Calculated properties

crystal	symmetry	system	theory	calculated electronic band gap [eV]	lab value
3C-carborundum	-	(110) slab, 7.7 Å slab, dangling bonds saturated with H	PBE0@PBE	3.68	bulk SiC (3C, F-43m): band gap 2.36 eV (298 K)
CdHgS2	P-4m2	-	GGA-PBEsol	0.19	-
MgSnSiO5	Amm2	-	GGA-PBE	2.17	-
Mn3Sn	-	thin (0001)-oriented layer, around 8 angstroms thick, outermost manganese swapped out for titanium	r²SCAN	0.00	-
Ruddlesden-Popper barium orthoplumbate	-	(001) slab, film thickness 13.3 Å	PBE0@PBE	3.38	bulk Ba2PbO4 (I4/mmm): band gap 1.45 eV (powder, diffuse reflectance)
red copper oxide	Pn-3m	-	HSEsol	2.10	band gap 2.06 eV (cuprite)
alpha-GeSe	Pnma	sheet, 2 layers	HSE06@PBE	1.51	GeSe (Pnma): band gap 1.26 eV (nanostructure, 4 layers, diffuse reflectance)
GaBAl2As2Sb2	Cm	(010) slab, film thickness 10.0 Å	GGA-PBEsol	0.64	-
AgCdIn	Fmmm	(110) slab, film thickness 4.7 Å	AM05	0.00	-
PdAgCuIn	P3m1	(11-20) slab, film thickness 4.6 Å	PW91	0.00	-
diantimony trisulfide	Pnma	-	r2SCAN+rVV10	1.33	band gap 1.72 eV (orthorhombic, 298 K, direct)
InGaN2	Pmc21	(010) surface, 17.5 Å film	GGA-PBE	0.60	In0.5Ga0.5N (alloy, wurtzite, P63mc): band gap 1.75 eV (film, 295 K, optical absorption)
SrPbCl4	R-3m	(11-20) slab, film thickness 7.5 Å	PBE0@PBE	5.52	-
CaGaGeH	P3m1	(11-20) slab, film thickness 10.4 Å	HSE06@PBE	0.89	-
W2MoSi6	Fmmm	(100) slab, film thickness 6.8 Å	GGA-PBE	0.00	-
InGaO3	R3c	-	PBEsol0	4.07	InGaO3 (β-Ga2O3 type, C2/m): band gap 3.3 eV (approximate)
yttrium orthoniobate	P21	-	HSE03	3.84	YNbO4 (C2/c): optical gap 4.3 eV (luminescence excitation spectrum)
CsCdIBr2	P4/mmm	-	WC	0.15	-
GeSn3Si2N8	Pm	-	HSE06@PBE	2.67	-
ScGaAlN3	Imm2	-	optB88-vdW	1.65	-
Sn2CuO3	P4/nmm	2D sheet, 2-layer-thick film	rev-vdW-DF2	0.00	-
2H-elemental silicon	-	(10-11) slab, 10.3 Å slab, dangling bonds saturated with H	HSE06@PBE	1.52	bulk Si (4-layer polytype, P63/mmc): band gap 1.2 eV (optical transmission)
cubic perovskite calcium metastannate	-	-	r2SCAN+D3(BJ)	2.65	CaSnO3 (Pnma): band gap 4.4 eV (powder, diffuse reflectance)
boron nitride	P-6m2	2D sheet, 2-layer-thick film	HSE	5.71	BN (P-6m2): optical gap 5.83 eV (film, 1 layer, UV-vis absorption)